PET-OMat-S (machine-learned potential) gives V2CuAl (space group P4/mmm) an energy of formation of -0.15 eV/atom.
DFT-LDA gives Al2MgSe4 (space group I-42m) (+3% biaxial strain in the (001) plane, other dimensions held) a lowest optical phonon at the zone centre (negative if imaginary) of 89.43 cm⁻¹, a mean electronic relative permittivity of 5.732, a long-wavelength refractive index (mean over directions) of 2.394 and a birefringence (extraordinary less ordinary index) of -0.091.
M06-HF predicts that Mo2YLaN6 (space group Pm) (-2.4% uniaxial strain along [001]) has a calculated smallest direct gap of 7.993 eV.
HSE12 gives ordered AlAs0.8Sb0.2 (space group I-4m2) a calculated band gap of 1.98 eV.
HSE06 hybrid DFT gives B2 ZrCo (space group Pm-3m) (remark: not the ground state; without LO-TO splitting) a top optical phonon of 197 cm-1.
HSE06 hybrid DFT gives Ta2Ti2CN3 (space group Pm) (on the lattice of Ta2W2CN3) a calculated band gap of 0.00 eV.
As measured, PbTaSe2 (P-6m2) has a volume of 23.96 Å³/atom (diffraction). r2SCAN meta-GGA gives PbTaSe2 (space group P-6m2) a volume of 24.7 Å³/atom.
HSE06 hybrid DFT predicts that KTlS (space group P3m1) (remark: without LO-TO splitting) has a top optical phonon of 212 cm-1.
r2SCAN+D3(BJ) predicts that SnAuLa (space group P63mc) (+2% biaxial strain in the (0001) plane, other dimensions held) has an energy relative to the unstrained cell of 13.35 meV/atom and a mean in-plane stress, positive in tension of 3.885 GPa.
N12 predicts that ordered InP0.5Sb0.5 (space group R3m) has a bulk modulus of 51 GPa.
mBEEF gives CoKSe2 (space group R3m) a hole mass (harmonic mean over directions) of 1.042 m_e.
When BiCdO2Cl (P21/m) is measured, the volume is 18.65 Å³/atom (293 K, diffraction). OFR2 predicts that BiCdO2Cl (space group P21/m) has a volume of 18.7 Å³/atom.
r2SCAN meta-GGA predicts that Al2Fe2YC (space group P4/mmm) has a density of states within about 0.4 eV of the Fermi level of 0.411 states/eV per atom and a highest zone-centre vibration of the computed cell of 713.1 cm⁻¹.
r2SCAN meta-GGA predicts that Sn3CuO4 (space group Amm2) (remark: doubtful: it includes the strain energy of another functional's geometry) has an energy of formation of -1.20 eV/atom.
WC gives ordered Si0.5Ge0.5 (space group R-3m) (-1.5% biaxial strain in the (0001) plane) a volume of 20.9 Å³/atom.
mBEEF predicts that InSrGe (space group C2/m) has a density of states within about 0.2 eV of the Fermi level of 0.198 states/eV per atom.
PET-OMat-S (machine-learned potential) gives InTl2LuCl6 (space group R3) a volume of 34.6 Å³/atom.
HSE06 hybrid DFT predicts that ScNa2O6Cl (space group R-3) has a lattice constant a of 5.210 Å, a lattice constant c of 12.69 Å, a density of 3.715 g/cm³ and a mean distance to the nearest neighbour of 1.829 Å.
LDA+U gives Fe2NaIO6 (space group R3) a net moment of 0.00 μB/atom.
r2SCAN+D4 gives seleninyl fluoride (SeOF2) (space group Pca21) (at 8 GPa) a calculated band gap of 3.89 eV.
DFT-LDA gives ordered NbSe0.5S1.5 (space group P-3m1) (remark: doubtful: it includes the strain energy of another functional's geometry) an energy of mixing from NbSe2 and NbS2 in the P-3m1 structure of -0.648 meV/atom.
PBE0 predicts that Al2NP (space group R3m) has a calculated band gap of 1.08 eV.
DFT (PBEsol) gives Rh5Au (space group P4/mmm) (on the lattice of Pt5Au) a lowest optical phonon at the zone centre (negative if imaginary) of 61.04 cm⁻¹.
DFT (PBEsol) predicts that YLaRb2Te4 (space group P2/m) (remark: doubtful) has a mean electron mass of 0.49 m_e.
In experiments on In0.5Ga1.5O3 (alloy, monoclinic beta-Ga2O3 type (dominant), C2/m), the band gap is 4.55 eV (film). r2SCAN meta-GGA gives ordered In0.5Ga1.5O3 (space group R-3) a calculated band gap of 2.85 eV.
When unstrained CdSe (wurtzite, P63mc) is measured, the zone-centre TO phonon is 165 cm⁻¹ (single crystal, 300 K, average of A1 and E1, unpolarised light, far-infrared reflectivity). HSE06 hybrid DFT predicts that rock salt cadmium selenide (+2% biaxial strain in the (001) plane, other dimensions held) (remark: without LO-TO splitting) has a top optical phonon of 85 cm-1.
rVV10 gives niobium disulfide (NbS2) (space group R-3m) a volume of 20.4 Å³/atom.
r2SCAN meta-GGA predicts that AlRh2Mg (space group Fm-3m) has a calculated band gap of 0.00 eV.
r2SCAN meta-GGA predicts that FeSr2BaO5 (space group Immm) has a density of states within about 0.4 eV of the Fermi level of 0.191 states/eV per atom, a spin polarisation near the Fermi level of 88.20 % and a largest spin moment on one atom of 3.392 μB.
r2SCAN meta-GGA gives In4P2AsSb (space group P3m1) (-2% biaxial strain in the (0001) plane) a calculated band gap of 0.00 eV.
PET-OMAD-S (machine-learned potential) predicts that Mg3Ca5Si4 (space group P-43m) has an energy of formation of -0.36 eV/atom.
DFT (PBEsol) gives VTa3O10 (space group P1) (remark: doubtful) a mean electron mass of 3.83 m_e.